Simulation summary

[r2SCAN] Na6AgCl8 (I4/mmm): net magnetization = 0.0 μB/atom
[r2SCAN] hexagonal Zr6NiSn2 (P-62m, No. 189), no spin: shear modulus G = 56 GPa, tensile modulus = 146 GPa
[PBE] orthorhombic Si6O11Cl2 (Fmm2, No. 42): formation energy = -2.6 eV per atom
[G0W0@r2SCAN] Y2WMoN6 (Pc), start: r²SCAN: minimum direct G0W0 band gap (r2SCAN starting point) = 2.11 eV, ΔEg (direct minus fundamental, G0W0 from r²SCAN) = 0.08 eV
[r2SCAN] monoclinic KTlF4 (P2/c, No. 13): formation energy = -2.4 eV per atom
[r2SCAN+U] K3Ni2Cl2F5 (I4/mmm): crystal density = 3.38 g/cc, E_hull (compound itself excluded from the hull) = 16 meV/atom
[HSE06] rhombohedral Tl2SnTe2 (R-3m, No. 166): calculated Eg = 0.2 eV
[HSE06] tetragonal LiAlSiTe4 (I-4, No. 82): calculated Eg = 2.0 eV
[r2SCAN+rVV10] trigonal Mg2BeAs2 (P3m1, No. 156): calculated Eg = 1.4 eV
[r2SCAN+rVV10] monoclinic Cs8Co2S5Cl3 (Cm, No. 8) (remark: the magnetic order is undecided): net magnetization = 0.0 μB/atom
[r2SCAN+rVV10] tetragonal K4NaTe3 (I4/m, No. 87): volume per atom = 35 A^3/atom
[PBEsol+U+V] trigonal CsFe(SO4)2 (P-3, No. 147), element: Fe: average linear-response Hubbard U = 6.85 eV, average metal–ligand intersite Hubbard V from linear response = 1.47 eV, d character of the VBM (PBEsol+U+V) = 1 %
[r2SCAN+rVV10] trigonal AgInS2 (P3m1, No. 156): formation energy = -0.5 eV per atom
[r2SCAN] BaCa2RhO5 (Immm): crystal density = 5.37 g/cc, E_hull (compound itself excluded from the hull) = 15 meV/atom, cohesive energy = 5.32 eV per atom
[r2SCAN] tetragonal URhPdGaGe (P4/nmm, No. 129): volume per atom = 18 A^3/atom
[r2SCAN+U] PbNiTeO6 (R3): formation energy = -1.1 eV per atom
[r2SCAN+rVV10] trigonal Cs8Fe2O3Te4 (P-3m1, No. 164): calculated Eg = 1.4 eV
[r2SCAN+U] monoclinic Fe7TiO12 (C2/m, No. 12): volume per atom = 11 A^3/atom
[r2SCAN with spin-orbit coupling] tetragonal Cs2LiLaSb2 (P-4m2, No. 115): VB-edge spin splitting Δv from r2SCAN = 0.000 meV, Rashba parameter at the VBM (r2SCAN) = 0.07 eV Å, r²SCAN spin-splitting energy ΔE at the CBM = 5 meV, valley splitting energy at the top of the valence band with the r2SCAN meta-GGA = 0.000 meV
[r2SCAN] trigonal Li3NdSb2 (P-3m1, No. 164): formation energy = -1.0 eV per atom
[r2SCAN+rVV10] chalcopyrite LiInTe2 (I-42d): volume per atom = 33 A^3/atom
[r2SCAN+U] triclinic CrF2 (P-1, No. 2): calculated Eg = 3.0 eV
[PBE] tetragonal MnFe2IrPt2 (P4/mmm, No. 123): crystal density = 14.88 g/cc, E_hull (compound itself excluded from the hull) = -16 meV/atom, cohesive energy = 5.62 eV per atom, DOS at EF = 0.58 per eV per atom
[r2SCAN+rVV10] chalcopyrite TlAgSe2: volume per atom = 29 A^3/atom [experimental value: TlAgSe2 (P-31m): volume 28.01 Å³/atom (diffraction)]